Calculated properties

Within GGA-PBEsol, MnFe₂Pd₄Ni₅ (space group Pmm2) is found to have a mean atomic volume of 12.3 Å^3/atom. TiSi₅N₈ (space group F4̄3m) was studied in GGA-PBEsol, where its harmonic mean of the directional hole effective masses equals 0.828 m0, its polycrystalline shear modulus in the Voigt-Reuss-Hill approximation equals 179.0 GPa, its Hill-averaged Young's modulus equals 444.3 GPa, its c11 equals 450.1 GPa and its c12 equals 204.2 GPa. Within GGA-PBEsol, Pt₄B₃ (space group C2/c) is found to have a mean density of states in a window of roughly ±0.4 eV centred on E_F of 0.239 states/eV per atom. MnFe₂Ni₉ (space group Cmmm) ((001) biaxial strain, ε = -0.5%) was studied in GGA-PBEsol, where its mean atomic volume equals 10.6 Å^3/atom. Within PET-OMAD-S (machine-learned potential), HgZnSSe (space group R3m) (+2% biaxial strain in the (0001) plane) is found to have an energy difference ΔE with respect to the unstrained lattice of 5.619 meV atom⁻¹ and a mean in-plane stress (negative in compression) of 1.878 GPa. Within WC, rocksalt argentous fluoride is found to have an average electron speed at the Fermi level of 2.038 10⁵ m/s. Within SCC-DFTB (tight binding), Ag (metallic silver) (pressure: 1.5 GPa) is found to have a mean atomic volume of 19.0 Å^3/atom. Measurements on Ag (Fm-3m) at ambient pressure find a volume of 16.87 Å³/atom (diffraction). ZrCo2Sn (space group Fm-3m) (on the lattice of TiCo2Sn) was studied in GGA-PBEsol, where its compression modulus equals 259 GPa.